First-principles data

1. monoclinic ordered Sn$_{0.5}$Ge$_{0.125}$Si$_{0.375}$ (space group Pm, No. 6): PBE+SOC density of states within about 0.2 eV of the Fermi level 0.075 states/eV per atom
2. MoReSe$_4$ (molybdenum rhenium selenide), nanosheet, uniaxially strained in-plane by +1.6%, normal to a shortest lattice vector: LDA density of states within about 0.2 eV of the Fermi level 0.493 states/eV per atom
3. tetragonal ordered Hf$_{0.2}$Zr$_{0.8}$N (space group I4/m, No. 87): PBE density of states within about 0.2 eV of the Fermi level 0.319 states/eV per atom
4. rhombohedral ordered InTe$_{0.5}$S$_{0.5}$ (space group R-3m, No. 166): PBEsol density of states within about 0.2 eV of the Fermi level 0.517 states/eV per atom, mean Fermi velocity 6.943 10⁵ m/s
5. MoReS2Se2, sheet, +4.5% uniaxial strain in its plane, at right angles to a shortest lattice vector: PBEsol density of states within about 0.2 eV of the Fermi level 0.498 states/eV per atom, energy relative to the unstrained cell 14.78 meV/atom, uniaxial stress, positive in tension 3.553 N/m
6. fcc Ni: LDA (VWN) density of states within about 0.2 eV of the Fermi level 1.680 states/eV per atom, mean Fermi velocity 2.824 10⁵ m/s, spin polarisation near the Fermi level -79.01 %, largest spin moment on one atom 0.633 μB [experiment: ordered moment = 0.6 μB (for Ni, reduced to saturation at 0 K)]
7. rhombohedral GeSc$_2$Se$_2$Te$_2$ (space group R3m, No. 160), (0001) plane strained biaxially by +1%: LDA density of states within about 0.2 eV of the Fermi level 0.231 states/eV per atom
8. fcc In: r2SCAN density of states within about 0.2 eV of the Fermi level 0.444 states/eV per atom, mean Fermi velocity 14.98 10⁵ m/s, elastic constant C11 42.52 GPa, elastic constant C12 42.76 GPa, elastic constant C44 7.49 GPa
9. CsCl-type InRh: PBE density of states within about 0.2 eV of the Fermi level 0.553 states/eV per atom, mean Fermi velocity 3.887 10⁵ m/s
10. NiAs-type MoN (space group P63/mmc), +1% biaxial strain in the (0001) plane, other dimensions held: PBEsol density of states within about 0.2 eV of the Fermi level 0.465 states/eV per atom, mean Fermi velocity 6.936 10⁵ m/s, energy relative to the unstrained cell 4.786 meV/atom, mean in-plane stress, positive in tension 7.953 GPa
11. trigonal CuGaOTe (space group P3m1, No. 156), at 1.5 GPa: PBEsol density of states within about 0.2 eV of the Fermi level 0.486 states/eV per atom, mean Fermi velocity 4.457 10⁵ m/s
12. orthorhombic GeNbCSn (space group Pmm2, No. 25), at 4.5 GPa: PBEsol density of states within about 0.2 eV of the Fermi level 0.490 states/eV per atom, mean Fermi velocity 4.416 10⁵ m/s
13. VWS2Se2 (space group P-6m2, hexagonal), with the lattice vectors of TaWS2Se2: PBE+D3(BJ) density of states within about 0.2 eV of the Fermi level 0.178 states/eV per atom, spin polarisation near the Fermi level -24.60 %, largest spin moment on one atom 0.896 μB
14. monoclinic ZrPtGeSi (space group Pm, No. 6): PW91 density of states within about 0.2 eV of the Fermi level 0.507 states/eV per atom
15. hcp Ti, under uniaxial strain of +1.5% in the [1-100] direction: PBE density of states within about 0.2 eV of the Fermi level 1.104 states/eV per atom, energy relative to the unstrained cell 1.451 meV/atom, uniaxial stress, positive in tension 1.732 GPa
16. cubic Li$_3$BIn (space group Pm-3m, No. 221): PBE (remark: doubtful) density of states within about 0.2 eV of the Fermi level 0.540 states/eV per atom
17. cubic Sr$_2$CuWO$_6$ (strontium copper tungsten oxide) (space group Fm-3m, No. 225): r2SCAN density of states within about 0.2 eV of the Fermi level 0.200 states/eV per atom, spin polarisation near the Fermi level -100 %, largest spin moment on one atom 0.676 μB [experiment: Sr2CuWO6 (I4/m): ordered moment = 0.57 μB (for Cu, at 3 K, by neutron diffraction, on a powder)]
18. hexagonal ZnTe (zinc telluride) (space group P6$_3$/mmc, No. 194): PBEsol density of states within about 0.2 eV of the Fermi level 0.279 states/eV per atom, mean Fermi velocity 5.690 10⁵ m/s
19. alpha-TiO (space group C2/m, No. 12): GFN1-xTB (tight binding) (remark: doubtful: it relaxed to a cell whose proportions differ from the given one's by over 8%) density of states within about 0.2 eV of the Fermi level 1.279 states/eV per atom
20. hexagonal ordered Co$_2$Ge$_{0.5}$Si$_{0.5}$ (space group P-6m2, No. 187): r2SCAN density of states within about 0.2 eV of the Fermi level 0.813 states/eV per atom
21. Y2AgGa (space group P4/mmm), at 6 GPa: WC density of states within about 0.2 eV of the Fermi level 0.640 states/eV per atom, mean Fermi velocity 3.471 10⁵ m/s
22. monoclinic PtPdNi$_2$Si$_4$ (platinum palladium nickel silicide) (space group Pm, No. 6): r2SCAN density of states within about 0.2 eV of the Fermi level 0.314 states/eV per atom
23. Pt3Se4Te2 (space group P3m1), +2% biaxial strain in the (0001) plane: rev-vdW-DF2 density of states within about 0.2 eV of the Fermi level 0.341 states/eV per atom, mean in-plane stress, positive in tension 3.137 GPa
24. trigonal Cu$_2$MgSiO$_4$ (space group P-3m1, No. 164), at 9 GPa: LDA (remark: doubtful) density of states within about 0.2 eV of the Fermi level 0.252 states/eV per atom